Ni<sub>2</sub>Rh<sub>7</sub> (P-31m) by r²SCAN => transverse sound velocity v<sub>t</sub> of the polycrystalline aggregate 3.386 km/s, elastic-constant Debye temperature T<sub>D</sub> 474.8 K
Co<sub>4</sub>Fe<sub>4</sub>Mn (I4/mmm) by PBEsol (remark: doubtful) => transverse sound velocity v<sub>t</sub> of the polycrystalline aggregate 4.012 km/s, elastic-constant Debye temperature T<sub>D</sub> 606.9 K
C6H10ClNPbS2 (P-1) by rVV10 (remark: doubtful: it relaxed to a cell whose proportions differ from the given one's by over 8%) => transverse sound velocity v<sub>t</sub> of the polycrystalline aggregate 1.509 km/s, elastic-constant Debye temperature T<sub>D</sub> 221.2 K
monoclinic NaAgTa2N4 (C2, No. 5), atomic ordering with C2 symmetry by PET-OMAD-S (machine-learned potential) => transverse sound velocity v<sub>t</sub> of the polycrystalline aggregate 2.014 km/s, elastic-constant Debye temperature T<sub>D</sub> 274.5 K
NbO<sub>2</sub> (niobium dioxide) (I4<sub>1</sub>/amd) by HSE06 => transverse sound velocity v<sub>t</sub> of the polycrystalline aggregate 4.260 km/s, elastic-constant Debye temperature T<sub>D</sub> 623.8 K [observed: NbO2 (I41/a): Debye temperature = 597 K (from elastic constants, from low-temperature ultrasonic elastic constants); NbO2 (tetragonal, I41/a): transverse speed of sound = 4.041 km/s (296 K, Hill average from single-crystal constants, ultrasonic pulse)]
InLaO<sub>4</sub>Rb<sub>2</sub> (P2/m) by r²SCAN => transverse sound velocity v<sub>t</sub> of the polycrystalline aggregate 2.606 km/s, elastic-constant Debye temperature T<sub>D</sub> 332.6 K
H<sub>2</sub>SSr<sub>2</sub> (P-3m1) by PBEsol => transverse sound velocity v<sub>t</sub> of the polycrystalline aggregate 2.898 km/s, elastic-constant Debye temperature T<sub>D</sub> 350.0 K
BiCs<sub>4</sub>O<sub>5</sub>P (Cm) by PBEsol => transverse sound velocity v<sub>t</sub> of the polycrystalline aggregate 1.329 km/s, elastic-constant Debye temperature T<sub>D</sub> 150.6 K
MgNa<sub>2</sub>S<sub>3</sub>SeZr (P1) by PET-OMAD-S (machine-learned potential) => transverse sound velocity v<sub>t</sub> of the polycrystalline aggregate 2.943 km/s, elastic-constant Debye temperature T<sub>D</sub> 355.4 K
U2PdC2 (I4/mmm) by PBEsol => transverse sound velocity v<sub>t</sub> of the polycrystalline aggregate 1.819 km/s, elastic-constant Debye temperature T<sub>D</sub> 248.1 K
F<sub>2</sub>HTl (P6<sub>3</sub>/mmc) by HSE06 (remark: doubtful: two programs disagree under PBEsol) => transverse sound velocity v<sub>t</sub> of the polycrystalline aggregate 0.851 km/s, elastic-constant Debye temperature T<sub>D</sub> 105.2 K
Li2YScTe4 (P-1) by SevenNet-l3i5 (machine-learned potential) => transverse sound velocity v<sub>t</sub> of the polycrystalline aggregate 2.015 km/s, elastic-constant Debye temperature T<sub>D</sub> 222.4 K